Compound; Symmetry; System; Theory; Remark; Result; observed
WMoSe4; -; 2D slab, uniaxial strain of +3.6% in the sheet plane, transverse to the shortest primitive vector, no Poisson relaxation; PBEsol; -; ionisation energy 5.3 eV; -
δ-Ni2Si; -; (001) biaxial strain, ε = -3%; PBEsol; -; "density of states within about 0.4 eV of the Fermi energy 0.423 states/eV per atom; E_strain 20.74 meV/atom; direction-averaged in-plane stress σip (positive for tension) -10.22 GPa"; -
PbCdTe2; I4/mcm; at 3 GPa; PBE; -; mean atomic volume 29 Å3/atom; -
SnTiSSe3; -; sheet; PBEsol; doubtful; work function Φ 5.7 eV; -
CdTe; -; -; MACE-MPA-0 (machine-learned potential); -; bulk modulus B 33 GPa; bulk modulus = 42 GPa (zincblende)
VMoN2; P4/mmm, tetragonal; pressure: 6 GPa; PBEsol; -; change in cell volume -1.716 %; -
Mg3SeTe2; C2/m, monoclinic; -; PBEsol; -; hole effective mass mh* harmonically averaged over directions 0.301 m_e; -
Ag5CuSn2; Pmm2, orthorhombic; -; r2SCAN+rVV10; -; density of states within about 0.2 eV of the Fermi energy 0.283 states/eV per atom; -
Ca2NiO3F; P4/nmm, tetragonal; -; r2SCAN; -; magnetic moment 0.1 Bohr magnetons per atom; -
RhCo; P3m1, trigonal; ordering with P3m1 symmetry, 12% of pairs unlike; MACE-MPA-0 (machine-learned potential); -; relative energy E_rel (reference: P63/mmc ordering) 11.52 meV/atom; -
InGa2AlO6; R3, rhombohedral; -; HSE06; -; calculated E_gap 4.4 eV; -
Mg14SiBi; Amm2, orthorhombic; (001) biaxial strain, ε = +1.5%; PBE; -; "cell parameter a 10.37 angstrom; lattice parameter b 6.585 angstrom; cell parameter along the c axis 10.85 angstrom; density ρ 2.586 g cm⁻³; average nearest-neighbor distance ⟨dNN⟩ 3.111 angstrom; shortest Mg–neighbor distance in the first coordination shell 3.051 angstrom"; -
anatase-type SnO2; I41/amd, tetragonal; -; LDA; -; lowest zone-centre optic mode frequency (negative when imaginary) 148.3 cm-1; -
rock-salt HgS; -; -; PET-OMat-S (machine-learned potential); -; mean atomic volume 22 Å3/atom; HgS (F-43m): volume = 25.05 Å³/atom (diffraction)
NbAg; P4/mmm, tetragonal; -; PBEsol; -; "density of states within about 0.2 eV of the Fermi energy 0.912 states/eV per atom; average electron speed at the Fermi level 5.545 10⁵ m/s"; -
CuO; Fm-3m; at 16 GPa; PET-MAD-S 1.6 (machine-learned potential); -; mean atomic volume 9 Å3/atom; CuO (C2/c) at ambient pressure: volume = 10.13 Å³/atom (diffraction)
RuSi2; Fm-3m, cubic; keeping the NiSi2 lattice; LDA; -; "average nearest-neighbor distance ⟨dNN⟩ 2.319 angstrom; mean Ru-site bond distance (CN = 8) 2.319 angstrom"; -
Ca2TiSnO6; P4/mmm, tetragonal; -; PBE; -; lowest zone-centre optic mode frequency (negative when imaginary) -171.1 cm-1; -
La2ScAlO6; R-3, rhombohedral; (0001) biaxial strain, ε = -2%; PBEsol; -; mean atomic volume 12 Å3/atom; -
PdPtSi2; P21/m, monoclinic; -1.5% axial strain along [010] at fixed cross-section; PBEsol; -; "average nearest-neighbor distance ⟨dNN⟩ 2.422 angstrom; shortest Pt–neighbor distance in the first coordination shell 2.428 angstrom; longest Pt–X distance (X = first-shell neighbor) 2.897 angstrom"; -
RhPt; P4/mmm; +0.8% biaxial strain in the (110) plane; PBEsol; -; "cell parameter a 2.721 angstrom; cell parameter along the c axis 3.873 angstrom; density ρ 17.25 g cm⁻³; average nearest-neighbor distance ⟨dNN⟩ 2.719 angstrom; shortest Rh–neighbor distance in the first coordination shell 2.719 angstrom; longest Rh–X distance (X = first-shell neighbor) 2.742 angstrom"; -
Co5Pd3; P-6m2, hexagonal; -; PW91; -; calculated E_gap 0.0 eV; -
CuAu-ordered GaAlN2; -; -; PBEsol; -; calculated minimum direct energy gap 2.799 eV; -
Au2In2SeS3; C2; -; r2SCAN+D3(BJ)-ATM; -; electron effective mass m* 0.51 m_e; -